Calculations on CsCl-type PbS with PET-OMAD-S (machine-learned potential) yield a volume of 23.0 Å³ per atom. In experiments on PbS (Fm-3m), the volume is 25.91 Å³/atom (150 K, diffraction).

Calculations on Fe3Sn (P6_3/mmc) (magnetic configuration: parallel) with AM05 yield a volume of 13.2 Å³ per atom. Measurements on Fe3Sn (P63/mmc) find a volume of 13.98 Å³/atom (diffraction).

Calculations on Mg2ZrCu (I4/mmm) with PBEsol yield a volume of 18.8 Å³ per atom.

Calculations on SC16 GaAs (-3% uniaxial deformation along [111]) with N12 yield a volume of 20.3 Å³ per atom. Measurements on unstrained GaAs (F-43m) find a volume of 22.59 Å³/atom (diffraction).

With r²SCAN, we obtain for SiC (P3m1) (-1% uniaxial strain along [1-100]) a volume of 10.3 Å³ per atom. Measurements on unstrained SiC (R3m) find a volume of 10.35 Å³/atom (diffraction).

Calculations on Ca2TiRh3 (R-3m) with PET-MAD-S 1.6 (machine-learned potential) yield a volume of 18.2 Å³ per atom.

Calculations on LaCu4In (Cmmm) with PET-OMat-S (machine-learned potential) yield a volume of 17.8 Å³ per atom.

With LDA, we obtain for In4BP5 (R3m) a volume of 22.4 Å³ per atom.

Calculations on GeS2 (P42/nmc) with r2SCAN+D3(BJ) yield a volume of 22.2 Å³ per atom. When GeS2 (I-42d) is measured, the volume is 22.88 Å³/atom (diffraction).

With PET-MAD-S 1.6 (machine-learned potential), we obtain for MgGa (C2/m) (-0.8% uniaxial deformation along [001]) a volume of 19.0 Å³ per atom. As measured, unstrained MgGa (I41/a) has a volume of 19.16 Å³/atom (diffraction).

Calculations on Fe2Co2Cu5Au3 (Cm) with r²SCAN yield a volume of 13.2 Å³ per atom.

With r2SCAN+rVV10, we obtain for Au7Pb (Fm-3m) a volume of 18.5 Å³ per atom.

Calculations on Ir2ZnGa (Fm-3m) with r²SCAN yield a volume of 13.7 Å³ per atom.

Calculations on Pt4SeS5Te2 (P1) with r2SCAN+D3(BJ) yield a volume of 20.2 Å³ per atom.

With AM05, we obtain for NaP3O8 (C2/m) a volume of 11.8 Å³ per atom.

Calculations on Mo4RhPt (F-43m) with TM yield a volume of 15.6 Å³ per atom.